Computed values

evGW0@r2SCAN run on CuAuAl2Se4 (I-4), at a pressure of 2 GPa finished: computed minimum direct energy gap = 1.727 eV
HSE06+D3 run on C2H8ClN5O (P-1), at a pressure of 2 GPa finished: computed minimum direct energy gap = 5.898 eV
PBE0 run on Sr2FeCuO4 (C2/m), at a pressure of 4.5 GPa finished: computed minimum direct energy gap = 3.308 eV, max. atomic spin moment m_s = 2.631 μB
HSE06 run on Pb3Hg4STe6 (R3m) finished: computed minimum direct energy gap = 0.703 eV
TASK run on SiO2 (P6322) finished: computed minimum direct energy gap = 8.632 eV [experimental value: SiO2 (P42/mnm): optical gap 8.75 eV (single crystal, 290 K, optical absorption threshold)]
N12-SX run on Na2YBiTe4 (P2/m) finished: computed minimum direct energy gap = 2.167 eV, harmonic mean of the directional hole effective masses = 0.349 m0
HSE06 run on K2NaLaF6 (I4/m), -1.5% biaxial strain in the (001) plane finished: computed minimum direct energy gap = 8.386 eV, harmonic mean of the directional hole effective masses = 3.712 m0
optB88-vdW run on C16Co3CrNO14 (P21/m), at a pressure of 6 GPa finished: computed minimum direct energy gap = 1.647 eV
HSE06 run on Ba2In2O5 (Ima2), (001) in-plane biaxial strain of +0.5% finished: computed minimum direct energy gap = 2.161 eV [experimental value: Ba2In2O5 (Ima2): optical gap 2.94 eV (at an unstated temperature, by diffuse reflectance spectroscopy, on a polycrystal)]
v2-sregTM run on GeBiTe3 (R-3) finished: computed minimum direct energy gap = 0.409 eV
rev-vdW-DF2 run on CaAgTeCl (R-3m) finished: computed minimum direct energy gap = 1.642 eV
HSE06 run on Ca2Sr2SiGe (P-4m2) finished: computed minimum direct energy gap = 0.873 eV
HSE06+D3(BJ) run on bromoform (CHBr3) (P63) finished: computed minimum direct energy gap = 5.021 eV
WC run on CuAg3Zn2Si2S8 (P1), +1% strain applied along the [010] axis finished: computed minimum direct energy gap = 1.394 eV
HSE06 run on LaCdPSe (R-3m), on the lattice of LaCdPS finished: computed minimum direct energy gap = 1.226 eV
r2SCAN0 run on Bi4Ti3O12 (I4/mmm), at a pressure of 5 GPa finished: computed minimum direct energy gap = 4.918 eV
r2SCANh run on MgNa2SnS4 (P-42m), lattice parameters set to MgAg2SnS4 values finished: computed minimum direct energy gap = 2.985 eV
GAM run on AgBC4N4 (P-43m), (001) in-plane biaxial strain of +0.8% finished: computed minimum direct energy gap = 4.731 eV
HSE06 run on Mg2Zn5O7 (Imm2), Imm2 configuration, 48% heteroatomic pairs finished: computed minimum direct energy gap = 2.967 eV, relative energy taking the Imm2 atomic ordering with 29% unlike-species pairs as zero = -3.283 meV/atom
r2SCAN+D3(BJ) run on BiInSe3 (R3m) finished: computed minimum direct energy gap = 1.115 eV
r2SCAN run on LuScCu2O2Se2 (P4mm), -1.5% uniaxial strain along [110] finished: computed minimum direct energy gap = 1.698 eV
GW (G₀W₀@r2SCAN) run on Y3TaO7 (Cmcm), [001]–[100] shear strain: +4.5% finished: computed minimum direct energy gap = 5.594 eV
rev-vdW-DF2 run on BaAg2C2O6 (P-3) finished: computed minimum direct energy gap = 2.903 eV
GLLB-SC run on CsBrF6 (R-3m), +3% strain applied along the [0001] axis finished: computed minimum direct energy gap = 6.136 eV
HSE06 run on Tl2SnF2Cl4 (C2/m), (001) in-plane biaxial strain of +2% finished: computed minimum direct energy gap = 4.516 eV
DD-r2SCANH run on C28H22O2S4 (P21/c), at a pressure of 3 GPa finished: computed minimum direct energy gap = 2.089 eV
HSE06 run on double perovskite Ba2ZnMoO6 finished: computed minimum direct energy gap = 3.793 eV
LC-ωPBE run on AgCNS (C2/c), -1% biaxial strain in the (100) plane finished: computed minimum direct energy gap = 8.856 eV
HSE06 run on BaGe4O9 (P321), (11-20) in-plane biaxial strain of +0.8% finished: computed minimum direct energy gap = 5.176 eV
HSE06+D3 run on C4H12F4O2Te2Sn2 (P-1) finished: computed minimum direct energy gap = 4.416 eV
HSE06 run on InGa6P3As4 (R3m), +1% biaxial strain in the (0001) plane finished: computed minimum direct energy gap = 1.436 eV
GW (G₀W₀@PBEsol) run on Rb3NbO4 (I-42m), (100) in-plane biaxial strain of +4.5% finished: computed minimum direct energy gap = 4.936 eV